Task: estimate the r2SCAN result for Ag$_2$CuIn in C2/m.
Answer: volume 16.9 Å³/atom

Task: estimate the HSE06 result for Al3InO4 in Amm2.
Answer: volume 14.0 Å³/atom

Task: estimate the PBEsol result for FeB$_2$ in P6$_3$/mmc.
Answer: volume 7.5 Å³/atom
Measurements on FeB2 (P6/mmm) find a volume of 8.12 Å³/atom (diffraction).

Q: What does r2SCAN give for Cm$_3$CdO$_4$ in Pm$\bar{3}$m (remark: not the ground state)?
A: The volume is 15.5 Å³/atom.

Task: estimate the optPBE-vdW result for LaB2C6 in P6/mmm.
Answer: volume 12.3 Å³/atom

Q: What does PBEsol give for Rh$_2$NiAl in Fm$\bar{3}$m?
A: The volume is 12.7 Å³/atom.

Task: estimate the SevenNet-l3i5 (machine-learned potential) result for Pt2NiCu3 in C2/m.
Answer: volume 13.0 Å³/atom

Task: estimate the PBEsol result for La2FeCoGe4 in Pm.
Answer: volume 18.9 Å³/atom

Q: What does r2SCAN give for Ba$_3$As in R$\bar{3}$m?
A: The volume is 58.6 Å³/atom.

Task: estimate the r2SCAN result for Cu$_2$HgIn$_2$S$_5$ in Cm.
Answer: volume 22.1 Å³/atom

Task: estimate the PET-MAD-S 1.6 (machine-learned potential) result for Y4As3Sb in Cmmm.
Answer: volume 25.9 Å³/atom

Task: estimate the r2SCAN+rVV10 result for σ-Ni$_2$P$_2$O$_7$ in P2$_1$/c (remark: not the ground state).
Answer: volume 10.2 Å³/atom
Experimentally, Ni2P2O7 (P21/c) has a volume of 10.68 Å³/atom (diffraction).

Q: What does PBEsol give for ThNiPb in F$\bar{4}$3m?
A: The volume is 23.6 Å³/atom.

Q: What does vdW-DF-C09 give for LaY$_2$B$_6$ in R$\bar{3}$m?
A: The volume is 12.6 Å³/atom.

Task: estimate the PBEsol result for SrNbO$_3$ in R$\bar{3}$m.
Answer: volume 13.0 Å³/atom
Measurements on SrNbO3 (Pnma) find a volume of 13.07 Å³/atom (diffraction).

Q: What does r2SCAN give for Mg4ZnSTe2Se2 in P1?
A: The volume is 27.3 Å³/atom.

Q: What does rVV10 give for Cu$_2$HfSe$_3$ in P2$_1$/m?
A: The volume is 22.1 Å³/atom.

Task: estimate the PBEsol result for YTiCu$_2$Pd$_4$ in Pmm2.
Answer: volume 15.2 Å³/atom

Task: estimate the EAM (force field) result for Ti$_3$MoCu$_2$ in P4/mmm (remark: doubtful: it relaxed to a cell whose proportions differ from the given one's by over 8%).
Answer: volume 15.4 Å³/atom

Q: What does PET-MAD-S 1.6 (machine-learned potential) give for Ta$_2$NbRu$_3$ in P4/mmm?
A: The volume is 15.9 Å³/atom.

Q: What does MACE-MPA-0 (machine-learned potential) give for Co$_4$Zn$_4$Sn$_2$SiGe in Imm2?
A: The volume is 15.7 Å³/atom.

Q: What does HSE06 give for KNa$_2$Au$_3$P$_2$ in R$\bar{3}$m?
A: The volume is 23.7 Å³/atom.

Task: estimate the PBEsol result for Hf$_2$S in Cmcm.
Answer: volume 18.8 Å³/atom

Task: estimate the HSE06 result for In$_4$GaP$_4$As in Imm2.
Answer: volume 25.1 Å³/atom

Q: What does Stillinger-Weber (force field) give for Zn$_2$CdHgTeSe$_3$ in Cm?
A: The volume is 26.7 Å³/atom.

Task: estimate the PBEsol result for TaV$_3$Co$_2$ in Fmm2.
Answer: volume 13.0 Å³/atom

Task: estimate the r2SCAN result for Cu$_2$ZnSiSe$_4$ in Fmm2.
Answer: volume 21.1 Å³/atom

Task: estimate the PET-OMat-S (machine-learned potential) result for LaCuNiGe$_2$ in I$\bar{4}$m2.
Answer: volume 17.9 Å³/atom

Q: What does MACE-MPA-0+D3(BJ) (machine-learned potential) give for MgAgInTe$_3$ in P1?
A: The volume is 33.4 Å³/atom.

Task: estimate the PBEsol result for Fe3Co3Pt in I4mm.
Answer: volume 11.6 Å³/atom

Q: What does r2SCAN give for Hf2ZrVN4 in R3m?
A: The volume is 11.0 Å³/atom.

Task: estimate the SevenNet-0+D3(BJ) (machine-learned potential) result for Cd2Hg2SeTe3 in Cm.
Answer: volume 33.6 Å³/atom